{"formula": "4H-tin(IV) sulfide", "sg": "P6_3mc", "case": "sheet, layer count 1", "xc": "LDA", "remark": "doubtful: it includes the strain energy of another functional's geometry", "formation energy per atom [eV/atom]": -0.4}
{"formula": "H2Cd2O2BrCl(11-20) slab", "sg": "P3m1", "case": "slab thickness = 5.5 Å", "xc": "PBEsol", "calculated band gap [eV]": 2.6}
{"formula": "WPb2(0001) slab", "sg": "P6_222", "case": "slab thickness = 12.6 Å", "xc": "PBEsol", "mean nearest-neighbour distance [Å]": 2.855, "vertical distance between the film's topmost and bottommost nuclei [Å]": 10.60, "minimum distance between any two atoms [Å]": 2.694}
{"formula": "CaAu5", "sg": "F-43m", "case": "neutral Au vacancy (16-fold site), 24-atom cell", "xc": "PBE", "DOS within ~0.4 eV of EF [states/eV per atom]": 0.292}
{"formula": "Ta4NbN5", "sg": "P-6m2", "case": "Zr replacing Nb (Zr_Nb), 1/4 substitution", "xc": "PBEsol", "substitutional energy [eV]": -0.2}
{"formula": "In", "sg": "Im-3m", "case": "(111) surface, 18.7 Å film", "xc": "r²SCAN+rVV10", "workfunction [eV]": 3.9, "experiment": "In (I4/mmm): work function = 4.09 eV (polycrystal, photoelectric effect)"}
{"formula": "InAlN2", "sg": "Pmn2_1", "xc": "PET-OMat-S (machine-learned potential)", "mean atomic volume [Å³/atom]": 13}
{"formula": "alpha-SnSe", "sg": "Pnma", "case": "sheet, 2 layers", "xc": "rev-vdW-DF2", "calculated direct gap Eg,dir [eV]": 0.976, "experiment": "bulk SnSe (Pnma): smallest direct gap = 1.3 eV"}
{"formula": "MgAl(10-10) slab", "sg": "R-3m", "case": "slab thickness = 10.5 Å", "xc": "PBEsol", "calculated band gap [eV]": 0.0, "experiment": "bulk MgAl (phase not stated): band gap = 0 eV (metallic, no gap)"}
{"formula": "Sr2SnBiP2", "sg": "P4mm", "xc": "r²SCAN", "remark": "without LO-TO splitting", "maximum zone-center phonon frequency (no LO-TO splitting) [1/cm]": 345}
{"formula": "Mg5ZnO6", "case": "(100) film, about 13 Å thick, with Cd for the outermost Mg", "xc": "PBEsol", "VBM depth below vacuum [eV]": 4.8}
{"formula": "CrCS(100) slab", "sg": "Pmn2_1", "case": "slab thickness = 7.2 Å", "xc": "SevenNet-l3i5 (machine-learned potential)", "surface energy σ [J/m²]": 0.7}
{"formula": "zinc-blende silicon carbide(110) slab", "case": "10.8 Å film with H-terminated surfaces", "xc": "PBEsol", "film thickness t between the outermost non-hydrogen atom centers [Å]": 9.238, "shortest distance between non-H atoms [Å]": 1.871}
{"formula": "Co5Ge2Si3", "sg": "C2/m", "xc": "r²SCAN", "total magnetic moment per atom [μ_B/atom]": 0.3}
{"formula": "Si2SeS3", "sg": "C2", "xc": "PBE", "bulk elastic modulus [GPa]": 23}
{"formula": "TiMnSi2", "sg": "Pmn2_1", "xc": "PET-OMat-S (machine-learned potential)", "G_Hill [GPa]": 80.95, "aggregate Young's modulus Y (VRH) [GPa]": 205.4}
{"formula": "ZrSn2S6", "case": "sheet", "xc": "rSCAN", "calculated band gap [eV]": 1.3}
{"formula": "aluminum oxide", "case": "(0001) film, approximately 9 Å thick", "xc": "HSE06", "VBM depth below vacuum [eV]": 7.9}
{"formula": "rock-salt sodium bromide", "sg": "Fm-3m", "case": "neutral vacant Na site (Va_Na), 32-atom cell, Na-rich growth conditions", "xc": "PBE", "defect formation enthalpy ΔHf [eV]": 4.3}
{"formula": "WMo3S8", "sg": "Cm", "case": "sheet, 2L", "xc": "PBE", "remark": "doubtful", "VBM depth below vacuum [eV]": 5.4}
{"formula": "tantalum phosphide(110) slab", "sg": "I4_1md", "case": "slab thickness = 5.9 Å", "xc": "PBE", "workfunction [eV]": 3.9}
{"formula": "molybdenum(110) slab", "sg": "Im-3m", "case": "slab thickness = 20.1 Å", "xc": "LDA", "calculated band gap [eV]": 0.0, "experiment": "bulk Mo (Im-3m): band gap = 0 eV (a metal, no gap)"}
{"formula": "WZrSi2", "case": "(010) film, about 10 Å thick (on the ordered crystal's own axes), with V for the outermost Zr", "xc": "PBE", "workfunction [eV]": 4.2}
{"formula": "PdTiMoS6", "sg": "Cm", "case": "sheet, 3L", "xc": "r²SCAN+rVV10", "remark": "doubtful", "workfunction [eV]": 5.8}
{"formula": "monoclinic hafnia(001) slab", "case": "slab thickness = 7.9 Å", "xc": "HSE06@PBE", "E_vac − E_CBM [eV]": 2.4, "experiment": "HfO2 (phase not stated): electron affinity = 2.5 eV"}
{"formula": "SnGeS2Se2", "sg": "C2/m", "xc": "r²SCAN+D3(BJ)", "lattice constant a [Å]": 13.58, "unit-cell parameter b [Å]": 3.627, "c-axis length [Å]": 6.274, "volumetric mass density [g/cc]": 4.912, "mean nearest-neighbour distance [Å]": 2.513, "conventional unit cell angle β [deg]": 115.2}
{"formula": "NaLiC2", "sg": "Imm2", "xc": "HSE06@PBE", "calculated maximum bandgap in the neighbourhood of the Fermi energy [eV]": 4.686, "calculated occupied-unoccupied gap [eV]": 4.686}
{"formula": "hafnium oxysulfide", "sg": "P2_13", "xc": "LDA", "calculated maximum bandgap in the neighbourhood of the Fermi energy [eV]": 2.644, "calculated occupied-unoccupied gap [eV]": 2.644}
{"formula": "Ni2GeSi", "case": "(001) film, about 12 Å thick (on the ordered crystal's own axes), with Hf for the outermost Ge", "xc": "r²SCAN", "workfunction [eV]": 3.4}
{"formula": "Sn2PtS2Se4", "sg": "Cm", "case": "P replacing S (P_S) (next to 2 Pt and 1 Sn), 1/6 substitution", "xc": "PBE+D3(BJ)", "substitutional energy [eV]": 0.9}
{"formula": "Hg2AsI", "sg": "R3m", "xc": "PBEsol", "lattice constant a [Å]": 4.500, "c-axis length [Å]": 22.84, "volumetric mass density [g/cc]": 7.500, "mean nearest-neighbour distance [Å]": 2.674, "minimum distance between any two atoms [Å]": 2.531}
{"formula": "silver(I) iodide", "sg": "Fm-3m", "xc": "GFN1-xTB (tight binding)", "mean atomic volume [Å³/atom]": 29, "experiment": "AgI (P6mm): volume = 34.45 Å³/atom (diffraction)"}